Calculations on AgCrS2 (silver chromium disulfide) (R3m) with PET-OMat-S (machine-learned potential) yield a mean atomic volume of 18.5 A^3/atom. Measurements on it find a volume of 18.11 Å³/atom (diffraction).
With SevenNet-l3i5 (machine-learned potential), we obtain for Ru6Ir (P-3m1) (at a pressure of 1.5 GPa) a mean atomic volume of 13.9 A^3/atom.
Calculations on ZrPtSe4 (P-3m1) ((0001) biaxial strain, ε = -0.8%) with PBE+D3(BJ) yield a mean atomic volume of 22.0 A^3/atom.
Calculations on GeSiO4 (Cmmm) (-1.5% biaxial strain in the (001) plane) with rigid-ion Morse (force field) yield a mean atomic volume of 8.7 A^3/atom.
With WC, we obtain for Li2PdIn (F-43m) a mean atomic volume of 16.1 A^3/atom.
Calculations on MnFePtNi (Pmmm) (ε_[001] = -3%, uniaxial) with PBEsol yield a mean atomic volume of 12.2 A^3/atom.
Calculations on Sn2Ge2SSe7 (Cm) with PBE+D3(BJ) yield a mean atomic volume of 23.6 A^3/atom.
With MACE-MPA-0 (machine-learned potential), we obtain for hcp silver a mean atomic volume of 18.0 A^3/atom. As measured, it has a volume of 17.81 Å³/atom (diffraction).
With MACE-MPA-0 (machine-learned potential), we obtain for YAl3InN5 (Imm2) a mean atomic volume of 10.8 A^3/atom.
Calculations on KLaTi2O6 (P4/mmm) with PET-OMat-S (machine-learned potential) yield a mean atomic volume of 12.2 A^3/atom.
Calculations on Ni2GeSi (Pmc21) ((001) biaxial strain, ε = -1.5%) with PBE+rVV10L yield a mean atomic volume of 12.7 A^3/atom.
With PET-OMAD-S (machine-learned potential), we obtain for HfTlAlBi2 (P-4m2) a mean atomic volume of 31.0 A^3/atom.
Calculations on Zr3Fe4Sb2 (P-62m) with PBEsol yield a mean atomic volume of 16.3 A^3/atom.
Calculations on CdHgSSe (P3m1) (ε_[11-20] = +0.75%, uniaxial) with LDA yield a mean atomic volume of 25.7 A^3/atom.
Calculations on CdZnSi2O6 (R3) with PET-OMat-S (machine-learned potential) yield a mean atomic volume of 10.7 A^3/atom.
Calculations on WMoSe4 (P-6m2) ((0001) biaxial strain, ε = +1.5%) with PBE+D3(BJ) yield a mean atomic volume of 20.3 A^3/atom.
With rVV10, we obtain for FeC2N2S2 (P-1) ((001) biaxial strain, ε = +0.8%) a mean atomic volume of 15.8 A^3/atom. In experiments on unstrained FeC2N2S2 (C2/m), the volume is 16.92 Å³/atom (10 K, diffraction).
Calculations on L12 CoNi3 with MEAM (force field) yield a mean atomic volume of 11.0 A^3/atom.
With PET-MAD-S 1.6 (machine-learned potential), we obtain for chalcopyrite LiInTe2 (I-42d) a mean atomic volume of 33.1 A^3/atom.
With Tersoff (force field), we obtain for Ge4Si (Imma) (-1.5% biaxial strain in the (010) plane) a mean atomic volume of 21.6 A^3/atom.
With PET-MAD-S 1.6 (machine-learned potential), we obtain for IrWS (Pmn21) (remark: doubtful: it relaxed to a cell whose proportions differ from the given one's by over 8%) a mean atomic volume of 17.5 A^3/atom.
With PBEsol, we obtain for Zn3SeTe2 (I-4m2) a mean atomic volume of 26.0 A^3/atom.
With LDA, we obtain for InBNSb (P3m1) ((0001) biaxial strain, ε = +2.4%) a mean atomic volume of 17.3 A^3/atom.
Calculations on CuMnAs2O7 (C2) with PBE+U yield a mean atomic volume of 13.0 A^3/atom.
Calculations on Pb6S5Se (P-3m1) with PBE yield a mean atomic volume of 27.5 A^3/atom.
Calculations on ZrTiS4 (P-4m2) with PBEsol yield a mean atomic volume of 18.8 A^3/atom.
With MACE-MPA-0 (machine-learned potential), we obtain for MnFe5 (P-3m1) (+1.5% biaxial strain in the (0001) plane) a mean atomic volume of 11.8 A^3/atom.
With optB88-vdW, we obtain for NbMoN2 (R-3m) a mean atomic volume of 10.6 A^3/atom.
Calculations on Sb2Te3 (Pnma) with PET-MAD-S 1.6+D3(BJ) (machine-learned potential) yield a mean atomic volume of 33.5 A^3/atom. As measured, Sb2Te3 (R-3m) has a volume of 31.24 Å³/atom (diffraction).
With PET-OMat-S (machine-learned potential), we obtain for AgAuS (Fddd) ((001) biaxial strain, ε = +2.4%) a mean atomic volume of 21.7 A^3/atom.
Calculations on WN2 (P63/mmc) with PBE yield a mean atomic volume of 9.7 A^3/atom. Experimentally, WN2 (R-3m) has a volume of 13.18 Å³/atom (diffraction).
With PET-OMat-S (machine-learned potential), we obtain for PtCo2NiSi4 (Pm) a mean atomic volume of 12.8 A^3/atom.